{"formula": "TaYN2O", "sg": "Fmm2, no. 42", "measured": "TaYN2O (alloy, Pnma): band gap = 2.1 eV (diffuse reflectance)", "xc": "B3PW91", "theoretical energy band gap [eV]": 2.73}
{"formula": "AlSc3C", "sg": "Cmmm, no. 65", "xc": "optB86b-vdW", "theoretical energy band gap [eV]": 0.00}
{"formula": "In3MgBa", "sg": "I-4m2, no. 119", "case": "(001)-plane biaxial strain: -0.5%", "xc": "hybrid DFT (HSE06)", "theoretical energy band gap [eV]": 0.00}
{"formula": "Ge3Se4O2", "sg": "P1, no. 1", "xc": "DD-RSH-CAM", "theoretical energy band gap [eV]": 2.61}
{"formula": "AlIn3NAs3", "sg": "Cm, no. 8", "xc": "HSEsol", "theoretical energy band gap [eV]": 0.00}
{"formula": "MgHgSe2", "sg": "Pmc2_1, no. 26", "case": "(001)-plane biaxial strain: +2.4%", "xc": "hybrid DFT (HSE06)", "theoretical energy band gap [eV]": 1.48}
{"formula": "barium zinc oxide", "sg": "Cmcm, no. 63", "xc": "DFT (LDA)", "theoretical energy band gap [eV]": 2.44}
{"formula": "GaNb", "sg": "P2_1/m, no. 11", "xc": "HISS", "theoretical energy band gap [eV]": 0.00}
{"formula": "Y4O4I3Br", "sg": "Cm", "xc": "DD-r2SCANH+SOC", "theoretical energy band gap [eV]": 5.05}
{"formula": "white tin (elemental tin)", "measured": "band gap = 0 eV (a metal, no gap)", "xc": "r2SCAN+rVV10", "theoretical energy band gap [eV]": 0.00}
{"formula": "La6MoO12", "sg": "R-3", "case": "at 8 GPa", "xc": "hybrid DFT (HSE06)", "theoretical energy band gap [eV]": 3.66}
{"formula": "NaCrTiS4", "sg": "Cm", "case": "at 2.5 GPa", "xc": "hybrid DFT (HSE06)", "theoretical energy band gap [eV]": 1.05}
{"formula": "LiC2O2", "sg": "C2/m, no. 12", "case": "(010)-plane biaxial strain: -1%", "xc": "DFT (LDA)", "theoretical energy band gap [eV]": 2.12}
{"formula": "Ta2LuYO8", "sg": "C2, no. 5", "xc": "HSEsol", "theoretical energy band gap [eV]": 5.61}
{"formula": "NaNiCl3", "sg": "R-3", "xc": "HISS", "theoretical energy band gap [eV]": 5.37}
{"formula": "La2SeSCl2", "sg": "Pmn21", "xc": "hybrid DFT (HSE06)", "theoretical energy band gap [eV]": 2.34}